DFT results

- Ba2BiTaO6 (space group C2/m, no. 12), gallium-for-bismuth substitution (Ga_Bi), substitution level 1/4: hybrid DFT (HSE06) (remark: doubtful: the cells may differ in a second way, such as a distortion that only some of them made, so their differences needn't come from the stated change) mean distance from the doped site to its 6 nearest neighbours 2.169 Å, change in volume per atom -1.310 %
- Ca2TiGeO6 (space group I4/m, no. 87): DFT (r2SCAN) (remark: doubtful: the cell and its end members may not have kept one structure) energy of mixing from CaTiO3 and CaGeO3 in the I4/mcm structure -22.79 meV/atom
- PdAu6In2(100) surface (space group C2/m, no. 12), 8.9 Å thick film: DFT (LDA) (remark: doubtful) density of states within about 0.2 eV of the Fermi level 0.287 states/eV per atom
- Sn2NiF6 (space group P-3, no. 147), 2D sheet, 1-layer: DFT (r2SCAN) ionization potential 7.03 eV
- Ca3Cu4Si2(010) surface (space group C2/m, no. 12), 8.0 Å thick film: DFT-PBEsol surface energy 1.18 J/m2
- CoIrPd6Zn8 (space group I4/mmm, no. 139): DFT-PBEsol density of states within about 0.4 eV of the Fermi level 0.396 states/eV per atom
- Ca2Zn3Ga4Al (space group P-4m2), neutral Zn interstitial, 30-atom cell: hybrid DFT (HSE06) density of states within about 0.4 eV of the Fermi level 0.191 states/eV per atom
- CsCl-type TmCd(110) surface, 5.2 Å thick film: DFT-PBEsol mean distance to the nearest neighbour 3.113 Å, distance between the film's outermost nuclei 2.606 Å, shortest distance between two atoms 3.113 Å
- Na2MnTeO6 (space group R3), Fe substituting for Mn, 1 in 4: r2SCAN+rVV10 net spin moment of the cell 13 μB, largest spin moment on one atom 3.406 μB
- Mg4La2PdAu (space group Amm2, no. 38), nickel-for-gold substitution (Ni_Au), substitution level 1/4: hybrid DFT (HSE06) density of states within about 0.4 eV of the Fermi level 0.478 states/eV per atom
- L12 NbRu3, tungsten-for-niobium substitution (W_Nb), substitution level 1/8: r2SCAN+rVV10 density of states within about 0.4 eV of the Fermi level 1.007 states/eV per atom
- Ti2Sn3S6Se4 (space group P3m1, no. 156), neutral selenium antisite on the sulfur site (Se_S) (site 4 of 6), 45-atom simulation cell, with respect to the elemental phases: HSE06+D3(BJ) (remark: doubtful: it includes the strain energy of another functional's geometry) formation energy 0.27 eV
- Co9B2Ge4 (space group I-42m), neutral B interstitial, 30-atom cell, from the pure elements: DFT-PBEsol formation energy 0.49 eV
- EuMgAl3 (space group F222, no. 22): hybrid DFT (HSE06) magnetic moment 1.41 μB/atom
- Sc2InS(11-20) surface (space group R-3m, no. 166), 7.1 Å thick film: HISS work function 3.11 eV
- FeCoPdNi(110) surface (space group P4mm, no. 99), 5.4 Å thick film: DFT-PBEsol magnetic moment 1.48 μB/atom
- Ti3W4 (space group R-3m): hybrid DFT (HSE06) (remark: doubtful: it includes the strain energy of another functional's geometry) formation energy 0.02 eV/atom
- AuPS2, neutral P vacancy in a sheet, 32-atom cell, from the pure elements: SevenNet-l3i5+D3(BJ) (machine-learned potential) formation energy 0.86 eV
- CaIn2PbBr6 (space group R3, no. 146), neutral indium vacancy (V_In) (site 2 of 2), 30-atom simulation cell, with respect to the elemental phases: LAK (remark: doubtful: it includes the strain energy of another functional's geometry) formation energy 1.75 eV
- Rb2TiF5 (space group Immm), (100) surface, 10.0 Å film: optB88-vdW (remark: doubtful: it includes the strain energy of another functional's geometry) surface energy 0.58 J/m2
- Sc5CCl8 (space group C2/m), S substituting for Cl (site 2 of 4), 1 in 16: DFT-PBEsol density of states within about 0.4 eV of the Fermi level 0.345 states/eV per atom
- Ta2MoAlN2 (space group P21/m), Zr substituting for Ta (site 1 of 2), 1 in 8: r2SCAN+SOC density of states within about 0.4 eV of the Fermi level 0.336 states/eV per atom
- CdO (cadmium monoxide), film with its surfaces parallel to the (101) planes, approx. thickness 10 Å, Hg instead of the outermost Cd: HISS ionization potential 7.25 eV
- Pt5Sn(100) surface (space group Cmmm, no. 65), 10.0 Å thick film: hybrid DFT (HSE06) work function 5.24 eV
- NbNi4Al5 (space group P4/mmm, no. 123), neutral nickel vacancy (V_Ni) (site 1 of 2), simulation box of 40 atoms: DFT (r2SCAN) mean outward shift of the defect site's first shell of neighbours -0.063 Å, largest shift of a host atom 0.069 Å
- Nb6Mn5Ru (space group Immm, no. 71): DFT (r2SCAN) density of states within about 0.4 eV of the Fermi level 0.430 states/eV per atom, shear modulus (Hill average) 103.9 GPa, Young's modulus (Hill average) 271.8 GPa, Poisson's ratio (Hill average) 0.307, longitudinal speed of sound in a polycrystal 6.477 km/s, transverse speed of sound in a polycrystal 3.415 km/s
- Sr2AgO2Br (space group R-3m, no. 166), cadmium-for-silver substitution (Cd_Ag), substitution level 1/4: mBEEF net spin moment of the cell 0.999 μB, largest spin moment on one atom 0.153 μB
- alpha-PbO2-type SnO2 (space group Pbcn), Mn substituting for Sn, 12.5% Mn: DD-RSH-CAM theoretical widest gap near the Fermi level 4.795 eV, theoretical gap between filled and empty levels 4.795 eV, net spin moment of the cell 3 μB, largest spin moment on one atom 3.076 μB [experiment: SnO2 (Pbcn): band gap 3.74 eV (film, optical transmission)]
- BaSrGeO4 (space group P21/m), neutral O vacancy (site 3 of 3), 28-atom cell: hybrid DFT (HSE06) theoretical widest gap near the Fermi level 3.950 eV, theoretical gap between filled and empty levels 3.950 eV
- Rh4Ni (space group I4/mmm), neutral Ni vacancy, 25-atom cell, Rh-rich: DFT-PBEsol formation energy 1.83 eV
- NaCdAs(001) surface (space group Pnma, no. 62), 8.0 Å thick film: HISS theoretical band gap 0.86 eV
- ilmenite-type magnesium metasilicate, iron-for-silicon substitution (Fe_Si), substitution level 1/14: BEEF-vdW theoretical widest gap near the Fermi level 2.819 eV, theoretical gap between filled and empty levels 0.430 eV [experiment: undoped MgSiO3 (enstatite, Pbca): band gap 8.8 eV (300 K, normal-incidence specular reflectance)]